Task: estimate the HSE06 result for C2GeTa2Zr5 in #139.
Answer: mean atomic volume 18 Å^3/atom

Q: What does PET-OMAD-S+D3(BJ) (machine-learned potential) give for tellurobismuthite (bismuth(III) telluride)?
A: The mean atomic volume is 32 Å^3/atom.
As measured, Bi2Te3 (R-3m) has a volume of 33.95 Å³/atom (diffraction).

Q: What does r2SCAN+D3(BJ) give for NSeTa in #166?
A: The mean atomic volume is 17 Å^3/atom.

Task: estimate the vdW-DF2 result for Sc3HfZr2Ru6 in Immm.
Answer: mean atomic volume 18 Å^3/atom

Task: estimate the r2SCAN result for F3MgTl fluoroperovskite (pressurized to 4 GPa).
Answer: mean atomic volume 13 Å^3/atom

Task: estimate the mBEEF result for HfRu3Sc2Si3 in #38.
Answer: mean atomic volume 15 Å^3/atom

Q: What does HSE06 give for AuNiSrZn in #160?
A: The mean atomic volume is 22 Å^3/atom.

Task: estimate the r2SCAN result for Al4CoIr2Ni in #65.
Answer: mean atomic volume 12 Å^3/atom

Task: estimate the PBEsol result for Ti3VAl2C2 in P3m1.
Answer: mean atomic volume 13 Å^3/atom

Task: estimate the HSE06 result for Ta2GaC MAX phase in P63/mmc (-2.4% biaxial strain in the (0001) plane).
Answer: mean atomic volume 14 Å^3/atom

Task: estimate the r2SCAN result for In4NSb3 in #25.
Answer: mean atomic volume 29 Å^3/atom

Task: estimate the r2SCANh result for AsIn2P in #8.
Answer: mean atomic volume 27 Å^3/atom

Q: What does PBEsol give for CdMgTe4Zn2 in #82?
A: The mean atomic volume is 31 Å^3/atom.

Task: estimate the r2SCAN result for D022 VPt3 in I4/mmm (+1.5% uniaxial strain along [110]).
Answer: mean atomic volume 15 Å^3/atom
Experimentally, unstrained VPt3 (I4/mmm) has a volume of 14.58 Å³/atom (diffraction).

Q: What does rSCAN give for Ag4CaCd in #216?
A: The mean atomic volume is 20 Å^3/atom.

Q: What does PET-OMAD-S+D3(BJ) (machine-learned potential) give for 3R-CuO2Y (+0.8% isotropic strain within the (0001) plane)?
A: The mean atomic volume is 15 Å^3/atom.

Task: estimate the PET-OMat-S (machine-learned potential) result for IrNiVW in #47.
Answer: mean atomic volume 14 Å^3/atom

Q: What does LDA give for BiCa4ITe2 in #139?
A: The mean atomic volume is 31 Å^3/atom.

Q: What does PET-OMat-S (machine-learned potential) give for HfZr4VN6 in P3m1 (remark: not the ground state)?
A: The mean atomic volume is 12 Å^3/atom.

Task: estimate the r2SCAN result for Fr2AgSbBr2Cl4 in I4/mmm.
Answer: mean atomic volume 33 Å^3/atom

Q: What does PBEsol give for FeOSc3 in #221?
A: The mean atomic volume is 16 Å^3/atom.

Q: What does PET-MAD-S 1.6 (machine-learned potential) give for C40 TiSi2 in P6222?
A: The mean atomic volume is 14 Å^3/atom.
Experimentally, TiSi2 (Fddd) has a volume of 14.14 Å³/atom (diffraction).

Q: What does HSE06 give for TiV3O6 in R3?
A: The mean atomic volume is 10 Å^3/atom.

Q: What does r2SCAN give for SrInClBr2 in P21/m (-1.2% biaxial strain in the (001) plane)?
A: The mean atomic volume is 34 Å^3/atom.

Task: estimate the LDA result for Ga3Rh in #221.
Answer: mean atomic volume 14 Å^3/atom
Experimentally, Ga3Rh (Cmc21) has a volume of 15.56 Å³/atom (diffraction).

Task: estimate the PBEsol result for AlGa4Ni6Sn in #139.
Answer: mean atomic volume 12 Å^3/atom

Task: estimate the PBEsol result for AlCuIn4Se8 in #111.
Answer: mean atomic volume 27 Å^3/atom

Task: estimate the PBEsol result for Cu2Se3SnTeZn in #8 (-2.4% isotropic strain within the (001) plane).
Answer: mean atomic volume 23 Å^3/atom

Q: What does PBEsol give for lead tetroxide in #55 (+0.75% isotropic strain within the (100) plane)?
A: The mean atomic volume is 17 Å^3/atom.
In the lab, unstrained Pb3O4 (P42/mbc) shows a volume of 18.20 Å³/atom (293 K, diffraction).

Task: estimate the PBEsol result for La4S2SeSi in #10.
Answer: mean atomic volume 26 Å^3/atom

Q: What does PET-OMat-S (machine-learned potential) give for GePdSiV in #31?
A: The mean atomic volume is 15 Å^3/atom.

Q: What does vdW-DF2 give for rock-salt barium monoxide?
A: The mean atomic volume is 23 Å^3/atom.